{"compound": "triclinic ordered Rb₀.₅K₀.₅HInBP₂O₉", "space_group": "P1", "method": "PBEsol+D3(BJ)", "remark": "doubtful", "hole effective mass m_h* harmonically averaged over directions [m_e]": 3.572}
{"compound": "tetragonal ordered Mg₀.₈Cd₀.₂O", "space_group": "I4/m", "system": "cadmium-site copper, substitution level 1/4", "method": "vdW-DF-cx", "remark": "doubtful: it includes the strain energy of another functional's geometry", "substitution energy [eV]": 1.17}
{"compound": "rhombohedral Sb₂Se₂Te", "space_group": "R-3m", "system": "isolated sheet, 1 ML", "method": "PBE+D4", "computed lowest direct bandgap [eV]": 1.024}
{"compound": "orthorhombic TiW₄", "space_group": "Fmmm", "method": "DFT-PBEsol", "unit-cell parameter a [Å]": 3.143, "cell parameter along the b axis [Å]": 4.475, "lattice parameter c [Å]": 22.27, "ρ_calc [g/cm3]": 16.61, "average nearest-neighbor distance ⟨d_NN⟩ [Å]": 2.721, "minimum distance between any two atoms [Å]": 2.718}
{"compound": "CdGeN2", "space_group": "R3m", "system": "(11-20) surface, 6.7 Å film", "method": "DFT-PBE", "computed lowest direct bandgap [eV]": 0.492}
{"compound": "(11-20) trigonal In₂BAs₃ surface", "space_group": "P3m1", "system": "slab thickness = 6.0 Å", "method": "PBEsol+D3", "electron affinity [eV]": 4.15}
{"compound": "AlB2-type TiB2", "space_group": "P6/mmm", "method": "DFT-PBEsol", "N(E) within ~0.2 eV of E_F [states/eV per atom]": 0.125}
{"compound": "CdI2-type FeBr2", "space_group": "P-3m1", "system": "sheet, 2 layers", "method": "DFT-r2SCAN", "magnetic moment [Bohr magnetons per atom]": 1.33}
{"compound": "In4AlSb5", "space_group": "R3m", "system": "(11-20) surface, 4.6 Å film", "method": "DFT-PBEsol", "ionization energy [eV]": 4.89}
{"compound": "alpha-tin", "measured": "volume 34.19 Å³/atom (diffraction)", "method": "DFT (LDA)", "volume per atom [Å^3/atom]": 33.0}
{"compound": "Cs2SiF6", "space_group": "Fm-3m", "system": "(110) surface, 12.5 Å film", "method": "HSE06@PBE", "electron affinity [eV]": 1.06}
{"compound": "rhombohedral Li₂TaSbO₆", "space_group": "R-3", "method": "DFT-PBE", "unit-cell parameter a [Å]": 5.214, "lattice parameter c [Å]": 13.77}
{"compound": "H4NBr", "space_group": "P-43m", "system": "(110) surface, 5.6 Å film", "method": "PBE+D3(BJ)", "computed band gap [eV]": 3.78}
{"compound": "trigonal ScIn₂Al₃N₆", "space_group": "P3m1", "system": "indium-site zinc (site 1 of 2), substitution level 1/6", "method": "DFT-PBEsol", "remark": "doubtful", "total spin moment per cell [μB]": 0.118, "largest single-site spin moment (m_max) [μB]": 0.022}
{"compound": "tetragonal tungsten(VI) oxide", "space_group": "P4/nmm", "measured": "a = 5.25, c = 3.915 Å (α (tetragonal), phase stable 720 to 900 C)", "method": "DFT-PBE", "remark": "doubtful", "lattice parameter c [Å]": 4.015}
{"compound": "PbSnS2", "space_group": "R-3m", "system": "(10-10) surface, 7.1 Å film", "measured": "bulk PbSnS2 (Pnma): optical gap 1.05 eV", "method": "DFT-PBEsol", "computed band gap [eV]": 0.72}